Relaxed structures from a DFT study of Bi on S's site in HfS2 (P-3m1)

They can include metastable forms and reference structures, such as a clean host or a free molecule. Learned potentials proposed many of the starting structures, and made any amorphous part.

A periodic cell (BiHf18S35, charge +3), relaxed in r2SCAN+rVV10 with forces of up to 0.14 eV/Å left:
54
Lattice="10.8913 0 0 5.4457 9.4321 0 0 0 11.7602" pbc="T T T"
Hf 3.829 0.065 0.01
Hf 5.63 3.219 0.095
Hf 7.461 6.361 0.103
Hf 3.811 6.374 0.183
S 7.709 2.199 1.321
S 9.32 5.083 1.302
S 3.75 2.162 1.447
S 11.103 8.45 1.414
S 7.364 8.517 1.375
S 14.816 8.629 1.421
S 12.838 5.231 1.462
S 5.659 5.296 1.535
Bi 10.305 2.256 2.388
S 5.291 1.03 4.437
S 1.526 1.064 4.395
S 8.887 7.297 4.399
S 7.124 4.141 4.48
S 3.448 4.174 4.45
S 10.692 4.15 4.457
S 5.259 7.348 4.473
S 12.52 7.337 4.457
S 8.857 1.002 4.604
Hf 8.891 9.413 5.781
Hf 5.258 3.136 5.872
Hf 12.549 3.144 5.93
Hf 7.068 6.266 5.864
Hf 10.704 6.324 5.877
Hf 14.341 6.272 5.875
Hf 8.85 3.122 6.047
Hf 12.474 9.388 5.957
Hf 16.132 9.378 6.014
S 3.447 2.038 7.28
S 5.26 5.221 7.31
S 12.505 5.239 7.3
S 8.913 5.263 7.335
S 7.128 8.375 7.305
S 10.63 8.367 7.319
S 7.033 2.066 7.381
S 10.747 2.094 7.364
S 14.31 8.333 7.372
S 9.247 1.036 10.162
S 7.252 4.336 10.236
S 11.181 4.279 10.219
S 2.021 1.151 10.291
S 5.598 7.263 10.319
S 5.64 1.158 10.374
S 3.879 4.314 10.396
S 12.965 7.349 10.368
S 9.241 7.373 10.366
Hf 9.183 3.278 11.215
Hf 5.656 9.375 11.464
Hf 2.094 3.258 11.644
Hf 7.447 0.033 11.684
Hf 11.095 6.372 11.738

A periodic cell (BiHf36S71, charge +3), relaxed in r2SCAN+rVV10:
108
Lattice="10.8913 -6.2881 -5.8801 0 12.5762 -5.8801 10.8913 6.2881 5.8801" pbc="T T T"
S 11.114 -2.058 -7.516
S 9.183 1.063 -7.331
S 12.895 1.083 -7.333
S 7.385 4.219 -7.265
S 11.011 4.233 -7.258
S 14.631 4.21 -7.304
S 5.601 7.345 -7.265
S 16.449 7.361 -7.304
S 18.287 10.431 -7.33
S 3.761 10.481 -7.285
S 9.207 7.341 -7.151
S 12.782 7.382 -7.236
S 7.448 10.46 -7.219
S 14.618 10.486 -7.245
S 11.028 10.495 -7.136
Hf 11.07 0.052 -6.021
Hf 9.2 3.155 -5.851
Hf 12.831 3.171 -5.858
Hf 3.753 6.296 -5.877
Hf 14.646 6.302 -5.883
Hf 16.45 9.437 -5.855
Hf 5.554 3.173 -5.849
Hf 7.358 6.271 -5.778
Hf 1.976 9.408 -5.827
Hf 5.574 9.447 -5.844
Hf 7.383 12.585 -5.837
Hf 11.027 12.625 -5.762
Hf 14.65 12.592 -5.839
Hf 11.033 6.275 -5.738
Hf 12.86 9.446 -5.723
Hf 9.19 9.45 -5.624
S 9.235 -1.232 -4.702
S 12.762 -1.128 -4.523
S 11.018 2.028 -4.471
S 16.453 5.255 -4.451
S 1.857 11.603 -4.492
S 16.533 11.575 -4.462
S 20.139 11.64 -4.52
S 7.38 2.05 -4.449
S 14.646 2.108 -4.413
S 5.539 5.236 -4.393
S 9.189 5.205 -4.368
S 12.87 5.228 -4.39
S 3.753 8.394 -4.409
S 14.688 8.373 -4.386
S 18.279 8.395 -4.416
S 5.538 11.555 -4.42
S 12.868 11.572 -4.354
S 7.341 8.375 -4.339
S 11.038 8.378 -4.303
S 9.191 11.582 -4.332
Bi 9.97 -3.562 -3.616
S 18.074 4.315 -1.675
S 20.115 0.96 -1.629
S 1.919 1.072 -1.466
S 3.843 4.246 -1.491
S 11.019 16.685 -1.495
S 9.221 1.034 -1.375
S 5.584 1.058 -1.404
S 12.818 1.051 -1.371
S 16.45 1.074 -1.439
S 7.375 4.191 -1.411
S 11.017 4.19 -1.416
S 14.6 4.226 -1.439
S 5.559 7.335 -1.412
S 9.189 7.337 -1.431
S 12.829 7.347 -1.425
S 16.411 7.374 -1.443
S 7.372 10.497 -1.439
S 11.016 10.506 -1.434
S 14.653 10.497 -1.423
S 9.203 13.651 -1.415
S 12.832 13.652 -1.413
Hf 19.974 3.224 -0.701
Hf 2.087 3.238 -0.23
Hf 18.271 -0.054 -0.129
Hf 16.377 3.206 -0.071
Hf 18.19 6.354 -0.083
Hf 3.757 0.011 -0.001
Hf 9.202 3.157 0.011
Hf 12.814 3.162 0.039
Hf 7.393 6.3 0.022
Hf 11.002 6.303 0.002
Hf 14.598 6.323 0.042
Hf 9.199 9.443 -0.018
Hf 5.574 9.456 -0.001
Hf 12.818 9.453 -0.001
Hf 7.375 12.578 -0.002
Hf 11.016 12.58 0.017
Hf 5.619 3.141 0.054
Hf 3.795 6.344 0.059
Hf 9.182 15.675 0.054
S 18.466 2.179 1.193
S 3.654 2.146 1.389
S 14.696 2.142 1.442
S 9.201 5.248 1.444
S 16.491 5.241 1.403
S 7.382 8.405 1.429
S 11.006 8.4 1.421
S 9.191 11.537 1.427
S 12.832 11.542 1.439
S 7.384 2.108 1.479
S 11.013 2.145 1.495
S 5.565 5.248 1.468
S 12.819 5.262 1.463
S 14.632 8.4 1.455
S 11.016 14.687 1.465
Hf 11.022 6.128 5.654

A periodic cell (BiHf18S35, charge +5), relaxed in r2SCAN+rVV10 with forces of up to 0.14 eV/Å left:
54
Lattice="10.8913 0 0 5.4457 9.4321 0 0 0 11.7602" pbc="T T T"
Hf 5.34 3.176 0.106
Hf 14.402 6.355 0.09
Hf 7.164 6.35 0.166
S 12.563 5.154 1.345
S 14.519 8.549 1.332
S 3.367 2.179 1.368
S 7.288 2.167 1.357
S 9.016 5.149 1.364
S 10.784 8.442 1.374
S 7.025 8.574 1.356
S 5.316 5.287 1.51
Bi 11.075 2.044 2.776
S 12.803 7.303 4.346
S 5.533 1.018 4.364
S 1.856 1.052 4.437
S 9.258 1.053 4.381
S 3.661 4.125 4.445
S 7.394 4.137 4.418
S 11.003 4.082 4.396
S 9.167 7.314 4.364
S 5.538 7.372 4.428
Hf 5.539 3.135 5.812
Hf 3.742 6.252 5.798
Hf 7.337 6.252 5.793
Hf 10.989 6.322 5.787
Hf 9.247 9.362 5.824
Hf 12.747 9.369 5.777
Hf 9.103 3.147 6.011
Hf 5.528 9.335 6.05
Hf 1.964 3.149 6.075
S 5.535 5.212 7.246
S 11.005 8.349 7.248
S 3.761 2.006 7.294
S 7.332 2.003 7.263
S 10.967 2.07 7.347
S 9.207 5.263 7.26
S 12.762 5.281 7.281
S 7.419 8.359 7.281
S 14.54 8.361 7.278
S 1.684 1.118 10.248
S 8.982 1.12 10.231
S 3.69 4.333 10.218
S 5.354 7.174 10.219
S 5.325 1.16 10.321
S 10.779 4.207 10.257
S 6.991 4.35 10.257
S 8.902 7.352 10.34
S 12.638 7.353 10.308
Hf 1.917 3.32 11.383
Hf 8.764 3.307 11.42
Hf 16.217 9.247 11.359
Hf 3.538 0.036 11.686
Hf 7.137 0.039 11.674
Hf 10.781 6.362 11.69

A periodic cell (BiHf36S71, charge +5), relaxed in r2SCAN+rVV10:
108
Lattice="10.8913 -6.2881 -5.8801 0 12.5762 -5.8801 10.8913 6.2881 5.8801" pbc="T T T"
Bi 10.855 8.387 -8.865
S 10.833 -2.134 -7.329
S 8.995 1.049 -7.279
S 12.673 1.049 -7.275
S 7.206 4.207 -7.288
S 14.467 4.207 -7.276
S 5.396 7.339 -7.286
S 16.276 7.339 -7.274
S 9.079 7.376 -7.274
S 12.603 7.373 -7.26
S 10.838 10.426 -7.27
S 3.553 10.472 -7.276
S 18.115 10.473 -7.273
S 10.837 4.253 -7.234
S 7.246 10.465 -7.246
S 14.421 10.462 -7.231
Hf 10.832 0.011 -5.894
Hf 9.023 3.133 -5.86
Hf 12.648 3.133 -5.854
Hf 16.32 3.128 -5.88
Hf 18.138 6.275 -5.879
Hf 5.376 9.452 -5.862
Hf 16.298 9.453 -5.853
Hf 7.187 12.59 -5.861
Hf 14.485 12.593 -5.857
Hf 7.158 0.074 -5.793
Hf 14.511 0.071 -5.794
Hf 7.074 6.219 -5.812
Hf 14.603 6.216 -5.796
Hf 1.791 9.368 -5.79
Hf 19.88 9.371 -5.79
Hf 8.956 9.477 -5.656
Hf 10.834 6.229 -5.644
Hf 12.711 9.477 -5.638
S 9.035 -1.171 -4.499
S 12.628 -1.171 -4.499
S 1.648 11.62 -4.5
S 20.016 11.62 -4.498
S 7.197 2.12 -4.401
S 10.834 2.068 -4.425
S 14.473 2.115 -4.398
S 5.359 5.232 -4.412
S 8.966 5.25 -4.393
S 12.701 5.249 -4.388
S 16.317 5.227 -4.398
S 7.182 8.345 -4.397
S 14.492 8.347 -4.386
S 3.585 8.384 -4.398
S 18.09 8.38 -4.396
S 5.356 11.555 -4.429
S 9.051 11.582 -4.397
S 12.623 11.584 -4.389
S 16.314 11.558 -4.424
S 10.828 8.397 -4.333
S 3.741 4.296 -1.537
S 17.931 4.294 -1.532
S 10.835 16.585 -1.536
S 1.714 1.081 -1.449
S 5.391 1.081 -1.396
S 9.03 1.053 -1.403
S 12.647 1.051 -1.406
S 16.275 1.08 -1.398
S 19.951 1.081 -1.449
S 7.191 4.217 -1.404
S 10.831 4.209 -1.431
S 14.479 4.211 -1.408
S 5.388 7.33 -1.401
S 9.008 7.341 -1.412
S 12.662 7.337 -1.408
S 16.28 7.327 -1.405
S 7.214 10.483 -1.427
S 10.834 10.501 -1.408
S 14.455 10.489 -1.429
S 9.034 13.641 -1.4
S 12.629 13.64 -1.401
Hf 2.002 3.297 -0.323
Hf 19.668 3.293 -0.317
Hf 3.571 0.007 -0.014
Hf 18.095 0.011 -0.012
Hf 9.014 3.195 -0.005
Hf 12.655 3.195 -0.009
Hf 10.832 6.314 0.015
Hf 9.034 9.432 0.019
Hf 12.635 9.433 0.018
Hf 16.245 9.418 -0.009
Hf 14.426 12.571 -0.003
Hf 10.838 0.162 0.07
Hf 5.472 3.163 0.084
Hf 16.197 3.16 0.085
Hf 7.231 6.316 0.064
Hf 14.445 6.309 0.061
Hf 10.832 12.555 0.067
S 3.449 2.158 1.376
S 18.215 2.16 1.379
S 7.219 2.101 1.48
S 10.833 2.143 1.47
S 14.447 2.104 1.481
S 9.03 5.242 1.469
S 12.637 5.243 1.464
S 5.398 5.253 1.496
S 16.277 5.251 1.496
S 7.208 8.408 1.474
S 10.836 8.391 1.457
S 14.466 8.406 1.465
S 9.008 11.525 1.475
S 12.663 11.531 1.469
S 10.836 14.674 1.499
Hf 10.831 6.017 5.559

A periodic cell (BiHf18S35, charge +4, atomic moments summing to 0.6 μB), relaxed in r2SCAN+rVV10:
54
Lattice="10.8913 0 0 5.4457 9.4321 0 0 0 11.7602" pbc="T T T"
Hf 5.484 3.13 0.113
Hf 3.662 6.296 0.15
Hf 7.304 6.3 0.16
S 3.551 2.115 1.4
S 7.449 2.118 1.385
S 9.158 5.064 1.379
S 12.688 5.085 1.409
S 10.926 8.374 1.417
S 7.217 8.465 1.415
S 14.618 8.478 1.423
S 5.482 5.227 1.543
Bi 10.802 2.154 2.682
S 5.418 1.107 4.394
S 9.093 1.133 4.439
S 1.703 1.161 4.397
S 9.048 7.386 4.395
S 12.669 7.387 4.407
S 3.561 4.223 4.461
S 7.274 4.219 4.464
S 10.862 4.229 4.496
S 5.416 7.429 4.45
Hf 3.649 0.027 5.816
Hf 7.168 0.02 5.844
Hf 7.22 6.337 5.836
Hf 14.502 6.336 5.843
Hf 5.413 3.215 5.855
Hf 10.856 6.39 5.855
Hf 10.856 0 6.019
Hf 12.712 3.244 6.04
Hf 9.003 3.242 6.052
S 3.615 2.094 7.298
S 7.209 2.097 7.31
S 5.415 5.297 7.288
S 9.061 5.352 7.333
S 12.659 5.352 7.327
S 14.438 8.448 7.301
S 7.286 8.453 7.292
S 10.844 8.457 7.288
S 10.865 2.139 7.367
S 1.829 1.045 10.28
S 9.121 1.026 10.261
S 10.937 4.16 10.27
S 3.792 4.267 10.288
S 7.141 4.276 10.263
S 5.473 7.188 10.327
S 5.474 1.09 10.357
S 9.066 7.295 10.366
S 12.79 7.291 10.364
Hf 8.934 3.23 11.408
Hf 2.023 3.224 11.47
Hf 5.48 9.274 11.514
Hf 10.927 6.294 11.734
Hf 9.117 9.414 11.737
Hf 12.724 9.411 11.723

A periodic cell (BiHf18S35, charge +4, atomic moments summing to 0.6 μB), relaxed in r2SCAN+rVV10:
54
Lattice="10.8913 0 0 5.4457 9.4321 0 0 0 11.7602" pbc="T T T"
Hf 5.519 3.117 0.082
Hf 3.695 6.288 0.118
Hf 7.344 6.288 0.112
S 7.506 2.107 1.344
S 9.196 5.049 1.331
S 3.595 2.099 1.368
S 12.722 5.09 1.371
S 10.966 8.365 1.375
S 7.248 8.456 1.366
S 14.669 8.483 1.382
S 5.524 5.219 1.501
Bi 10.701 2.15 2.637
S 1.647 1.129 4.341
S 9.01 7.347 4.343
S 5.385 1.071 4.35
S 9.036 1.084 4.429
S 3.529 4.192 4.413
S 7.24 4.18 4.427
S 10.823 4.192 4.441
S 5.373 7.393 4.41
S 12.633 7.355 4.371
Hf 5.371 3.178 5.809
Hf 7.184 6.306 5.792
Hf 14.463 6.3 5.804
Hf 10.819 6.365 5.815
Hf 9.046 9.429 5.751
Hf 12.57 9.416 5.819
Hf 8.962 3.196 6.019
Hf 12.676 3.204 5.983
Hf 16.261 9.394 5.981
S 3.574 2.055 7.247
S 5.379 5.261 7.244
S 7.252 8.419 7.248
S 10.787 8.423 7.247
S 7.163 2.068 7.28
S 10.835 2.109 7.324
S 9.026 5.317 7.287
S 12.616 5.311 7.278
S 14.399 8.404 7.272
S 1.873 1.037 10.235
S 9.155 1.011 10.207
S 10.983 4.155 10.224
S 7.17 4.263 10.221
S 5.516 1.081 10.32
S 3.821 4.251 10.268
S 5.509 7.17 10.277
S 9.104 7.289 10.321
S 12.829 7.279 10.323
Hf 8.98 3.219 11.348
Hf 2.046 3.203 11.455
Hf 5.522 9.259 11.454
Hf 10.962 6.288 11.69
Hf 9.155 9.405 11.701
Hf 12.764 9.399 11.679

A periodic cell (BiHf36S71, charge +4, atomic moments summing to 0.7 μB), relaxed in r2SCAN+rVV10:
108
Lattice="10.8913 -6.2881 -5.8801 0 12.5762 -5.8801 10.8913 6.2881 5.8801" pbc="T T T"
Bi 10.93 8.323 -9.042
S 10.947 -2.16 -7.296
S 7.323 4.181 -7.254
S 14.574 4.183 -7.257
S 5.512 7.331 -7.257
S 16.386 7.33 -7.259
S 9.199 7.395 -7.264
S 12.682 7.4 -7.272
S 9.114 1.022 -7.235
S 12.781 1.018 -7.234
S 10.948 4.213 -7.216
S 3.68 10.455 -7.239
S 7.367 10.466 -7.183
S 14.533 10.471 -7.184
S 18.218 10.455 -7.234
S 10.944 10.497 -7.113
Hf 3.661 6.274 -5.85
Hf 10.945 -0.022 -5.847
Hf 14.619 0.05 -5.757
Hf 7.275 0.051 -5.759
Hf 5.479 3.123 -5.847
Hf 9.137 3.119 -5.821
Hf 12.759 3.118 -5.826
Hf 7.22 6.224 -5.801
Hf 14.684 6.221 -5.803
Hf 1.904 9.365 -5.765
Hf 5.502 9.432 -5.814
Hf 16.393 9.43 -5.811
Hf 19.995 9.365 -5.762
Hf 3.689 12.551 -5.834
Hf 7.303 12.58 -5.793
Hf 14.593 12.584 -5.788
Hf 18.204 12.554 -5.833
Hf 10.949 6.239 -5.678
Hf 10.949 12.66 -5.72
Hf 9.114 9.498 -5.612
Hf 12.781 9.496 -5.625
S 9.158 -1.213 -4.457
S 12.738 -1.213 -4.459
S 10.949 2.048 -4.391
S 7.316 2.095 -4.363
S 14.58 2.096 -4.364
S 5.493 5.222 -4.387
S 9.094 5.24 -4.382
S 12.803 5.241 -4.387
S 16.403 5.221 -4.388
S 7.306 8.322 -4.367
S 14.586 8.322 -4.373
S 3.702 8.355 -4.366
S 18.195 8.353 -4.367
S 5.474 11.524 -4.373
S 16.421 11.523 -4.371
S 1.825 11.553 -4.408
S 20.071 11.555 -4.408
S 10.95 8.356 -4.29
S 9.123 11.576 -4.288
S 12.776 11.574 -4.292
S 3.838 4.26 -1.489
S 18.056 4.26 -1.488
S 1.83 1.029 -1.39
S 20.067 1.03 -1.387
S 10.95 4.182 -1.364
S 5.498 7.303 -1.361
S 9.122 7.317 -1.361
S 12.773 7.317 -1.362
S 16.397 7.305 -1.36
S 7.318 10.464 -1.39
S 10.948 10.481 -1.366
S 14.578 10.465 -1.388
S 9.145 13.622 -1.365
S 12.751 13.621 -1.365
S 10.949 16.646 -1.419
S 9.146 1.038 -1.322
S 12.751 1.037 -1.321
S 5.51 1.053 -1.345
S 16.386 1.054 -1.344
S 7.316 4.185 -1.35
S 14.58 4.184 -1.349
Hf 2.096 3.244 -0.269
Hf 19.797 3.245 -0.268
Hf 10.949 18.645 -0.121
Hf 5.527 9.404 0.029
Hf 7.348 12.558 0.028
Hf 5.579 3.134 0.118
Hf 16.313 3.135 0.118
Hf 9.141 3.158 0.075
Hf 12.753 3.158 0.076
Hf 7.34 6.283 0.108
Hf 10.948 6.291 0.068
Hf 14.554 6.287 0.108
Hf 9.141 9.418 0.054
Hf 12.754 9.418 0.055
Hf 10.951 12.548 0.098
S 3.567 2.131 1.426
S 18.33 2.132 1.429
S 7.32 2.096 1.542
S 14.577 2.097 1.546
S 5.5 5.228 1.533
S 9.141 5.237 1.521
S 12.755 5.237 1.522
S 16.396 5.229 1.531
S 7.309 8.392 1.502
S 10.947 8.382 1.494
S 14.585 8.391 1.504
S 9.116 11.516 1.498
S 12.78 11.516 1.499
S 10.951 14.654 1.529
S 10.948 2.138 1.555

A periodic cell (BiHf18S35, charge +4, atomic moments summing to 0.6 μB), relaxed in r2SCAN+rVV10:
54
Lattice="10.8913 0 0 5.4457 9.4321 0 0 0 11.7602" pbc="T T T"
Hf 5.604 3.183 0.122
Hf 7.438 6.351 0.108
Hf 3.784 6.343 0.16
S 9.28 5.112 1.331
S 3.705 2.153 1.429
S 7.638 2.176 1.372
S 12.818 5.194 1.432
S 11.065 8.431 1.407
S 7.328 8.513 1.366
S 14.792 8.58 1.399
S 5.628 5.287 1.529
Bi 10.487 2.164 2.625
S 1.524 1.109 4.361
S 5.294 1.062 4.391
S 10.702 4.149 4.426
S 3.44 4.193 4.436
S 8.9 7.334 4.363
S 5.27 7.391 4.449
S 12.534 7.359 4.411
S 8.902 1.055 4.53
S 7.142 4.168 4.466
Hf 5.268 3.171 5.843
Hf 7.078 6.296 5.825
Hf 14.36 6.295 5.839
Hf 10.714 6.358 5.83
Hf 8.927 9.428 5.757
Hf 12.465 9.406 5.885
Hf 12.576 3.181 5.972
Hf 16.155 9.389 6.028
Hf 8.847 3.169 6.069
S 3.465 2.048 7.261
S 7.044 2.067 7.338
S 5.275 5.254 7.28
S 8.932 5.311 7.308
S 12.503 5.286 7.279
S 7.155 8.409 7.28
S 10.657 8.399 7.27
S 14.3 8.386 7.324
S 10.748 2.115 7.356
S 9.237 1.067 10.216
S 7.245 4.317 10.245
S 1.976 1.13 10.282
S 11.105 4.224 10.254
S 3.891 4.3 10.341
S 5.585 7.223 10.283
S 9.21 7.361 10.347
S 5.613 1.151 10.363
S 12.931 7.346 10.361
Hf 9.092 3.289 11.327
Hf 5.623 9.31 11.436
Hf 2.121 3.269 11.568
Hf 3.801 0.044 11.742
Hf 7.412 0.029 11.701
Hf 11.062 6.355 11.724

A periodic cell (BiHf36S71, charge +4, atomic moments summing to 0.6 μB), relaxed in r2SCAN+rVV10:
108
Lattice="10.8913 -6.2881 -5.8801 0 12.5762 -5.8801 10.8913 6.2881 5.8801" pbc="T T T"
Bi 10.675 8.53 -9.137
S 11.035 -2.119 -7.391
S 12.66 7.422 -7.384
S 9.168 1.034 -7.284
S 12.845 1.04 -7.304
S 7.367 4.198 -7.272
S 10.985 4.225 -7.271
S 14.623 4.191 -7.344
S 5.565 7.331 -7.278
S 16.447 7.36 -7.345
S 3.742 10.467 -7.297
S 14.607 10.49 -7.279
S 18.294 10.47 -7.3
S 9.167 7.346 -7.218
S 7.419 10.456 -7.24
S 10.979 10.486 -7.238
Hf 11.024 0.005 -5.921
Hf 5.533 3.13 -5.87
Hf 9.192 3.132 -5.857
Hf 12.813 3.145 -5.892
Hf 3.712 6.277 -5.884
Hf 14.687 6.264 -5.945
Hf 5.545 9.441 -5.858
Hf 16.451 9.447 -5.891
Hf 7.366 12.585 -5.865
Hf 14.649 12.588 -5.864
Hf 7.339 0.054 -5.817
Hf 7.275 6.236 -5.795
Hf 1.963 9.387 -5.824
Hf 12.841 9.469 -5.761
Hf 10.992 6.252 -5.734
Hf 9.138 9.467 -5.65
S 9.245 -1.234 -4.535
S 12.79 -1.175 -4.503
S 12.869 5.263 -4.457
S 16.418 5.262 -4.487
S 14.636 8.343 -4.47
S 16.488 11.544 -4.45
S 1.854 11.599 -4.508
S 20.179 11.626 -4.497
S 7.375 2.088 -4.405
S 11.017 2.055 -4.45
S 14.636 2.121 -4.431
S 5.519 5.218 -4.403
S 9.158 5.234 -4.399
S 3.743 8.377 -4.413
S 7.334 8.355 -4.372
S 11.019 8.385 -4.358
S 18.246 8.382 -4.427
S 5.535 11.547 -4.436
S 9.201 11.584 -4.378
S 12.813 11.559 -4.413
S 18.116 4.279 -1.554
S 20.113 1.034 -1.518
S 1.918 1.061 -1.484
S 3.869 4.26 -1.518
S 7.375 10.49 -1.452
S 11.007 16.639 -1.511
S 5.575 1.064 -1.418
S 9.199 1.054 -1.406
S 12.819 1.057 -1.402
S 16.463 1.084 -1.4
S 7.367 4.203 -1.419
S 11.016 4.197 -1.434
S 14.658 4.199 -1.402
S 5.55 7.319 -1.423
S 9.181 7.335 -1.425
S 12.838 7.327 -1.419
S 16.456 7.316 -1.404
S 11.005 10.498 -1.424
S 14.639 10.474 -1.43
S 9.198 13.648 -1.418
S 12.81 13.636 -1.416
Hf 19.903 3.247 -0.401
Hf 2.126 3.241 -0.277
Hf 3.756 -0.001 -0.02
Hf 18.276 -0.015 -0.039
Hf 9.189 3.181 -0.007
Hf 12.818 3.178 0.009
Hf 7.391 6.302 0.035
Hf 11.003 6.303 0.002
Hf 5.575 9.43 -0.032
Hf 9.193 9.435 -0.007
Hf 12.807 9.429 0.001
Hf 7.384 12.574 -0.029
Hf 11 12.564 0.035
Hf 11.006 0.109 0.063
Hf 5.626 3.142 0.056
Hf 16.386 3.16 0.062
Hf 3.783 6.345 0.063
Hf 14.614 6.306 0.057
Hf 9.166 15.663 0.068
S 3.649 2.135 1.375
S 18.473 2.141 1.36
S 9.197 5.246 1.449
S 7.362 8.408 1.435
S 10.997 8.39 1.43
S 9.16 11.533 1.436
S 12.817 11.522 1.45
S 7.39 2.102 1.465
S 11.007 2.135 1.465
S 14.644 2.104 1.472
S 5.562 5.245 1.469
S 12.811 5.243 1.46
S 16.464 5.236 1.48
S 14.627 8.394 1.462
S 11.008 14.679 1.474
Hf 11.024 6.086 5.603

A periodic cell (BiHf18S35, charge +5), relaxed in HSE06:
54
Lattice="10.8913 0 0 5.4457 9.4321 0 0 0 11.7602" pbc="T T T"
Hf 14.397 6.357 0.154
S 7.248 2.207 1.229
S 8.97 5.181 1.223
S 7.07 8.491 1.344
S 3.461 2.2 1.357
S 12.544 5.187 1.381
S 5.376 5.277 1.44
S 10.815 8.432 1.357
S 14.487 8.561 1.363
Bi 9.344 2.982 2.948
S 5.66 0.948 4.41
S 3.769 4.068 4.444
S 9.278 7.197 4.418
S 5.63 7.281 4.445
S 1.921 0.991 4.45
S 7.556 4.024 4.478
S 12.824 7.265 4.48
S 9.232 0.976 4.618
S 11.025 4.095 4.614
Hf 9.238 9.344 5.742
Hf 3.795 6.203 5.828
Hf 5.535 2.996 5.873
Hf 7.446 6.283 5.871
Hf 2.042 3.033 5.97
Hf 11.06 6.275 5.997
Hf 5.67 9.299 5.972
Hf 12.787 9.291 5.989
Hf 9.24 3.042 6.347
S 5.653 5.118 7.203
S 3.822 1.94 7.319
S 12.884 5.155 7.32
S 7.493 8.296 7.32
S 14.68 8.288 7.314
S 7.321 1.982 7.426
S 9.207 5.241 7.431
S 10.968 8.341 7.374
S 11.135 1.963 7.451
S 6.944 4.382 10.098
S 9.017 1.093 10.225
S 10.826 4.203 10.245
S 3.608 4.367 10.211
S 5.286 7.244 10.213
S 1.668 1.138 10.32
S 5.332 1.135 10.289
S 12.681 7.342 10.287
S 8.954 7.383 10.297
Hf 8.734 3.337 11.193
Hf 1.918 3.318 11.487
Hf 16.23 9.256 11.459
Hf 7.139 0.011 11.628
Hf 10.822 6.383 11.643
Hf 3.531 0.053 11.721
Hf 5.287 3.208 11.731
Hf 7.125 6.399 11.756

A periodic cell (BiHf18S35, charge +4, net moment 1 μB), relaxed in HSE06:
54
Lattice="10.8913 0 0 5.4457 9.4321 0 0 0 11.7602" pbc="T T T"
Hf 7.134 6.384 0.001
Hf 14.398 6.363 0.14
S 7.271 2.202 1.248
S 8.986 5.164 1.235
S 3.47 2.187 1.386
S 12.541 5.22 1.401
S 5.37 5.28 1.443
S 10.814 8.43 1.364
S 7.089 8.476 1.375
S 14.458 8.549 1.398
Bi 9.504 2.882 2.73
S 5.636 0.964 4.421
S 9.251 7.215 4.424
S 1.921 0.992 4.458
S 7.528 4.041 4.499
S 3.76 4.09 4.451
S 5.608 7.277 4.453
S 12.83 7.264 4.465
S 9.248 0.972 4.567
S 11.038 4.081 4.56
Hf 9.225 9.352 5.776
Hf 5.565 3.05 5.863
Hf 3.785 6.207 5.853
Hf 7.415 6.233 5.861
Hf 11.047 6.261 5.944
Hf 12.792 9.307 5.944
Hf 2.032 3.038 5.973
Hf 5.661 9.303 5.974
Hf 9.217 3.055 6.242
S 3.821 1.961 7.319
S 5.609 5.146 7.263
S 12.858 5.163 7.318
S 7.475 8.287 7.321
S 10.988 8.328 7.339
S 14.663 8.306 7.312
S 7.335 1.983 7.395
S 11.103 1.98 7.423
S 9.215 5.229 7.397
S 6.961 4.357 10.141
S 9.009 1.052 10.208
S 10.857 4.235 10.217
S 1.665 1.136 10.339
S 5.33 1.129 10.305
S 3.579 4.339 10.264
S 5.289 7.296 10.257
S 12.674 7.347 10.288
S 8.95 7.387 10.31
Hf 8.812 3.297 11.192
Hf 16.23 9.306 11.549
Hf 7.143 0.015 11.64
Hf 12.762 3.298 11.562
Hf 10.819 6.384 11.65
Hf 3.528 0.061 11.742
Hf 5.306 3.209 11.743

A periodic cell (BiHf18S35, charge +3), relaxed in HSE06:
54
Lattice="10.8913 0 0 5.4457 9.4321 0 0 0 11.7602" pbc="T T T"
Hf 3.534 0.058 0.005
Hf 7.141 6.37 0.007
Hf 14.415 6.352 0.13
S 7.336 2.206 1.212
S 9.015 5.104 1.195
S 3.492 2.171 1.411
S 12.539 5.243 1.421
S 10.829 8.419 1.365
S 7.112 8.454 1.406
S 14.434 8.534 1.417
S 5.379 5.275 1.458
Bi 9.66 2.79 2.48
S 5.605 0.981 4.433
S 9.22 7.242 4.442
S 1.914 0.997 4.482
S 9.247 0.96 4.541
S 3.747 4.104 4.471
S 7.455 4.078 4.513
S 11.055 4.088 4.534
S 5.585 7.283 4.475
S 12.828 7.268 4.459
Hf 9.213 9.368 5.818
Hf 5.564 3.074 5.88
Hf 3.765 6.213 5.88
Hf 7.388 6.217 5.877
Hf 11.033 6.253 5.917
Hf 12.796 9.329 5.917
Hf 2.004 3.054 5.991
Hf 5.628 9.323 5.99
Hf 9.194 3.073 6.122
S 3.801 1.982 7.343
S 5.571 5.164 7.307
S 12.836 5.179 7.337
S 7.452 8.296 7.339
S 10.998 8.324 7.33
S 14.636 8.311 7.331
S 7.353 1.997 7.371
S 11.054 2.009 7.409
S 9.213 5.212 7.372
S 6.961 4.349 10.148
S 9.015 0.987 10.17
S 10.913 4.265 10.172
S 5.328 1.122 10.32
S 3.555 4.304 10.316
S 5.3 7.338 10.307
S 12.689 7.34 10.287
S 8.95 7.384 10.321
S 1.68 1.126 10.353
Hf 8.882 3.259 11.104
Hf 7.155 0.014 11.634
Hf 12.708 3.265 11.636
Hf 10.83 6.377 11.643
Hf 16.24 9.369 11.632
Hf 5.327 3.212 11.749
